1. orthorhombic magnesium germanium nitride (Pna21): HSE06@PBE computed band-gap energy 4.1 eV [observed: MgGeN2 (Pna21): band gap 4.28 eV (film, optical transmittance)]
2. CTiO4 (Pmn21): r²SCAN computed band-gap energy 0.9 eV
3. Zr4CAs4 (I4/mmm), at 0.5 GPa: RPBE computed band-gap energy 0.0 eV
4. 2H-tungsten(IV) selenide, -1.2% biaxial strain in the (0001) plane: HSE06@PBE computed band-gap energy 1.3 eV [observed: unstrained WSe2 (P63/mmc): band gap 1.2 eV (indirect)]